Relaxed structures from a DFT study of Ga on Ti's site in Pb2ZrTiO6 (R3m)

They can include metastable forms and reference structures, such as a clean host or a free molecule. Learned potentials proposed many of the starting structures, and made any amorphous part.

A periodic cell (GaO36Pb12Ti5Zr6, charge +2, net moment 1 μB), relaxed in DD-RSH-CAM with forces of up to 0.36 eV/Å left:
60
Lattice="5.7339 -6.621 -4.7477 -2.867 8.2762 -4.7477 5.7339 6.621 4.7477" pbc="T T T"
O 4.185 2.429 -7.495
Pb 2.638 4.78 -7.212
Ga 2.707 1.72 -6.403
O 1.485 5.964 -5.387
O 2.683 3.385 -5.296
O 7.191 5.79 -5.302
O 5.716 -1.62 -5.223
O 4.259 0.904 -5.213
O 4.415 5.751 -5.215
Pb 8.41 8.108 -4.785
Pb 2.619 8.193 -4.775
Pb 5.797 3.407 -4.742
O 3.905 0.194 -4.199
Zr 6.115 0.031 -3.93
Zr 2.906 4.945 -3.909
Zr 8.634 4.903 -3.83
O 3.035 -3.133 -2.879
O 4.328 4.043 -2.857
O 2.728 6.739 -2.878
O 8.411 6.718 -2.858
O 1.528 9.163 -2.894
O 7.236 9.187 -2.903
O 1.679 -0.842 -2.767
O 5.755 1.701 -2.808
O 7.009 4.147 -2.841
O 1.289 4.209 -2.831
O 4.221 9.069 -2.769
O 7.317 -0.883 -2.743
Pb 8.997 1.445 -2.514
Pb 0.252 6.391 -2.528
Pb 2.6 11.357 -2.463
Pb 5.868 6.485 -2.401
Pb 2.824 1.794 -2.299
Ti 5.755 3.188 -1.534
Ti 2.991 8.263 -1.482
Ti 2.694 -1.746 -1.412
Ti 8.57 -1.715 -1.448
Ti 0.007 3.359 -1.427
O 2.996 0.01 -0.57
O 1.475 7.466 -0.561
O 7.042 7.561 -0.566
O 8.742 -0.007 -0.521
O 1.425 2.524 -0.529
O 4.303 2.556 -0.549
O 7.173 2.589 -0.489
O 10.029 2.561 -0.533
O 5.722 4.965 -0.538
O 4.255 7.479 -0.494
O 2.8 9.924 -0.526
O 4.339 12.439 -0.389
Pb 8.558 4.555 -0.304
Pb 5.875 9.711 -0.063
Pb 3.205 4.857 -0.034
Zr 2.732 1.581 0.948
Zr 8.501 1.588 0.869
Zr 5.945 6.541 0.909
O 3.015 3.401 1.909
O 4.298 5.832 1.878
O 5.715 8.38 1.91
O 4.319 10.757 2.046
